- francium rubidium sulfide FrRbS in P-62m, No. 189: rev-vdW-DF2 volume per atom 38 Å³/atom
- InAgLu22Ba12O48 in P1, No. 1: r²SCAN volume per atom 15 Å³/atom
- Mo-Os-Ir-Pt compound Mo2Os2Ir5Pt in C2/m, No. 12: r²SCAN volume per atom 14 Å³/atom
- Ag7PdF4 in P3m1: r²SCAN volume per atom 15 Å³/atom
- pyrochlore In2Ge2O7: HSEsol volume per atom 10 Å³/atom; vs observed: In2Ge2O7 (C2/m): volume 12.54 Å³/atom (diffraction)
- barium zirconium sulfide Ba3Zr2S7 in Cmcm, No. 63: r²SCAN+rVV10 volume per atom 26 Å³/atom; vs observed: Ba3Zr2S7 (I4/mmm): volume 26.55 Å³/atom (295 K, diffraction)
- cesium nickel oxide Cs2NiO2 in I4/mmm, No. 139: r²SCAN+rVV10 volume per atom 25 Å³/atom
- ordered Rb0.5K0.5CuTe in P2/m, No. 10: r²SCAN volume per atom 31 Å³/atom
- CdHg2TeSeS in Cc, No. 9: r²SCAN+rVV10 volume per atom 29 Å³/atom
- lanthanum magnesium silicide La4MgSi4 in Pnma, No. 62: r²SCAN volume per atom 26 Å³/atom
- silver magnesium nickel oxide AgMg11Ni12O24 in Cm, No. 8: r²SCAN+U volume per atom 9 Å³/atom
- Na-Hf-Ru-Bi compound NaHf2RuBi2 in P4/mmm, No. 123: r²SCAN volume per atom 23 Å³/atom
- aluminum titanium nitride Al2Ti3N4 in P-3m1, No. 164: r²SCAN volume per atom 10 Å³/atom
- SiSe2 in P21/c, No. 14: r²SCAN volume per atom 30 Å³/atom; vs observed: SiSe2 (Ibam): volume 28.25 Å³/atom (diffraction)
- KIr4Si3 in P4/mmm: r²SCAN volume per atom 18 Å³/atom
- lanthanum magnesium oxide La2MgO2 in I4/mmm, No. 139: r²SCAN volume per atom 26 Å³/atom